DFT results

| formula | space group | system | lab value | theory | remark | result |
|---|---|---|---|---|---|---|
| T-YTaO4 | I41/a | Mg on Y's site | - | DD-RSH-CAM | - | transition level above valence band (+1/-1) 1.90 eV; transition level below conduction band (+1/-1) 5.46 eV |
| SrO3 | Aea2 | interstitial H, in equilibrium with the phases into which the crystal would decompose | - | r²SCAN with HSE06 band edges | - | formation energy with Fermi level in mid gap -0.91 eV |
| GdTiO3 | Pnma | neutral O vacancy, site 8d at 0.19 0.56 0.69, O-rich | - | r²SCAN+U | - | formation energy 6.70 eV |
| PbC$_{12}$N$_4$H$_{10}$Cl$_2$ | P$\bar{1}$ | - | - | HSE06 | - | calculated layer band gap 1.80 eV |
| AgZnAsO4 | I-4 | As on Zn's site, in equilibrium with the phases into which the crystal would decompose | - | r²SCAN with HSE06 band edges | further charges may be stable | formation energy with Fermi level at valence band top (charge +1) 0.39 eV |
| O3 Sr1 Ti1 (1 0 0) | P4mm | TiO$_2$-terminated, with SrO beneath, from the bulk band edges | O3 Sr1 Ti1 (cubic perovskite, Pm-3m): ionisation energy 7.5 eV ((001) face, photoelectron spectroscopy) | HSE06 | - | ionization energy 7.05 eV |
| Ba5BiPo4O15 | C2/m | - | - | r²SCAN | - | states at Fermi level with spin-orbit coupling 0.08 per eV per atom |
| anatase TiO$_2$ | I4$_1$/amd | pair made of a nitrogen dopant on an oxygen site and a nitrogen dopant on an oxygen site | - | HSE06 | N_O–N_O(+8) has rearranged away from the named sites; N_O–N_O(+8) may not be converged; a level of N_O–N_O may be missing; shallow levels aren't counted | highest stable charge 8 e |
| C$_9$H$_{21}$P | P$\bar{1}$ | vacancy on the hydrogen sublattice, 2i position, fractional coordinates 0.21, 0.45, 0.49 | - | HSE06 | - | transition level above valence band (+1/0) 0.82 eV; transition level below conduction band (+1/0) 4.80 eV; transition level above valence band (0/-1) 3.95 eV; transition level below conduction band (0/-1) 1.67 eV |
| Sn$_2$H$_3$CPO$_3$Cl$_2$ (0 0 1) | P$\bar{1}$ | Cl-terminated, with Sn beneath | - | r²SCAN+rVV10 | - | outer atoms move out from slab middle (Cl) -0.01 Å |
| Ba2 C6 Ca1 N6 O6 | R$\bar{3}$ | lithium dopant on a calcium site | - | r²SCAN with HSE06 band edges | further charges may be stable | transition level above valence band (0/-1) 1.15 eV; transition level below conduction band (0/-1) 4.88 eV |
| AgAl5S8 | F-43m | (100) surface, ending in half a plane of Ag over 2 S, from the bulk band edges | - | HSE06 | - | ionization energy 5.95 eV |
| β-Ge3N4 | P63/m | (0001) surface, ending in Ge3N4 over Ge3N4 | - | r²SCAN | - | surface energy 2.27 J/m² |
| hollandite BaRu$_6$O$_{12}$ | P4/n | neutral vacancy on the oxygen sublattice, at (0.05, 0.4, 0.92), Wyckoff 8g, in the O-rich regime | - | r²SCAN | - | formation energy 3.17 eV |
| Mg1 S4 Zn3 (1 0 0) | P$\bar{4}$3m | terminated by half a plane of Zn, with 2 S beneath | - | r²SCAN | - | outer atoms move out from slab middle (Zn) -1.06 Å |
| Cd3 Mg1 S4 | P$\bar{4}$3m | cadmium on the magnesium site, in the growth environment that most promotes this defect | - | r²SCAN+rVV10 with HSE06 band edges | - | formation energy with Fermi level at valence band top (charge +2) 0.45 eV; formation energy with Fermi level at valence band top (charge 0) -0.07 eV |
| Mg1 Se8 Zn7 (1 1 0) | F$\bar{4}$3m | Zn$_4$Se$_4$-terminated, with MgZn$_3$Se$_4$ beneath, from the bulk band edges | - | r²SCAN | - | electron affinity 4.15 eV |
| CuAu-ordered Ga$_2$AsP | P$\bar{4}$m2 | oxygen dopant on an arsenic site | - | r²SCAN with HSE06 band edges | - | transition level above valence band (+1/-1) 0.90 eV; transition level below conduction band (+1/-1) 1.00 eV |
| Bi1 Mg2 O6 P1 | Cmcm | interchange of one Bi atom and one Mg atom, charge: 0 | - | r²SCAN | - | energy to exchange two nearby atoms 2.18 eV |
| B6 Fe3 Y4 | C2/m | neutral vacancy on the iron sublattice, Wyckoff 2a, (x, y, z) = (0, 0, 0), Fe-rich chemical potentials | - | r²SCAN | - | formation energy 1.42 eV |
| Cu1 O4 Sr1 (0 0 1) | P$\bar{1}$ | O-terminated, with O and SrO beneath, from the bulk band edges | - | r²SCAN | - | electron affinity 4.20 eV |
| CaF2 | Fm-3m | Zn migration by the vacancy mechanism, fluorite-type, on Ca's site, paired with a vacancy of Ca, charge -2 | - | HSE06 | - | migration barrier (in all three dimensions) 1.67 eV; top of the highest hop in which the guest moves 1.06 eV |
| chalcopyrite CuAlSe2 | I-42d | interstitial Al, in the growth that favours it most | - | r²SCAN with HSE06 band edges | - | formation energy with Fermi level in mid gap 3.90 eV |
| In2GaF5 | C2/c | O on F's site, site 4e at 0 0.84 0.25, in the growth that favours it most | - | r²SCAN+rVV10 with HSE06 band edges | further charges may be stable | formation energy with Fermi level at valence band top (charge +1) -0.09 eV; formation energy with Fermi level at valence band top (charge 0) 0.89 eV; formation energy with Fermi level at valence band top (charge -1) 1.72 eV |